Simulation summary

Hf4Zr3Ti (Pmn21, no. 31) / GGA-PBEsol / volume 21.3 Å³ per atom
Ti8C2N3 (C2/m, no. 12) / GGA-PBEsol / volume 11.6 Å³ per atom
Rb2SnZn2Te4 (C2/m, no. 12) / GGA-PBEsol / volume 33.1 Å³ per atom
Sc3SbTe2 (C2/c) / r²SCAN / volume 25.6 Å³ per atom
YMn2Ge2 (I4/mmm, no. 139) / r²SCAN (remark: doubtful) / volume 18.3 Å³ per atom
Ga6NP4As (R3, no. 146) / r2SCAN+D3(BJ)-ATM / volume 18.6 Å³ per atom
Hf2Zr4Si3 (Amm2, no. 38) / PET-MAD-S 1.6 (machine-learned potential) / volume 19.5 Å³ per atom
Ir2Ni5Pt7Ag2 (I-42m, no. 121) / PET-OMat-S (machine-learned potential) / volume 14.3 Å³ per atom
Fr2RbSb (P63/mmc) / r²SCAN / volume 55.6 Å³ per atom
MgIrSn (P4/nmm, no. 129) / MACE-MPA-0 (machine-learned potential) / volume 19.7 Å³ per atom
Au2Cu3InSn6 (P-3m1, no. 164) / PET-OMat-S (machine-learned potential) / volume 22.4 Å³ per atom
BaLaAs (Fmmm, no. 69) / HSEsol / volume 32.4 Å³ per atom
CaHf2Ir2 (I4/mmm) / r²SCAN / volume 21.9 Å³ per atom
La4SbSe3 (Pmmm) / PET-MAD-S 1.6 (machine-learned potential) / volume 30.0 Å³ per atom
CaTiF6 (Fm-3m, no. 225) / PET-MAD-S 1.6 (machine-learned potential) / volume 17.5 Å³ per atom [experiment: CaTiF6 (R-3m): volume 16.99 Å³/atom (diffraction)]
Hf3NiGe2 (Pnma, no. 62) / GGA-PBEsol / volume 17.3 Å³ per atom
Ge2SSe (Pmc21, no. 26) / rev-vdW-DF2 / volume 22.2 Å³ per atom
BiSnO2Br (Fmm2, no. 42) / GGA-PBEsol / volume 19.0 Å³ per atom
monoclinic InTaO4 / GGA-PBEsol / volume 12.1 Å³ per atom [experiment: volume 11.98 Å³/atom (diffraction)]
Ti2WCr3 (P4/mmm, no. 123) / GGA-PBEsol / volume 13.4 Å³ per atom
MgLa2Co2 (C2/m, no. 12) / GGA-PBEsol (remark: doubtful: it relaxed to a cell whose proportions differ from the given one's by over 8%) / volume 21.0 Å³ per atom
Sc2Pt2Pd2ZnCd (P-4m2, no. 115) / r²SCAN / volume 16.4 Å³ per atom
WMoS4 (Pc, no. 7) / r2SCAN+D3(BJ) / volume 17.9 Å³ per atom
Ti4TaNbP2 (Amm2, no. 38) / GGA-PBEsol / volume 15.1 Å³ per atom
Ra2AsI (R-3m, no. 166) / r2SCAN+D3(BJ)-ATM / volume 45.4 Å³ per atom
AgBS2 (I-42d, no. 122) / GGA-PBEsol / volume 15.7 Å³ per atom
FePdPt3 (Cm) / HSE / volume 14.8 Å³ per atom
K2TlFeO4 (I-4, no. 82) / HSE (remark: not the ground state) / volume 17.7 Å³ per atom
CoNi4 (C2/m, no. 12) / GGA-PBEsol / volume 10.4 Å³ per atom
Rb3RhCl2F4 (C2/m, no. 12) / HSE / volume 26.2 Å³ per atom
Ta4GaAlC2 (Amm2, no. 38) / GGA-PBEsol / volume 14.1 Å³ per atom
Hf6Zn4InPb (I4/mmm, no. 139) / HSE / volume 19.6 Å³ per atom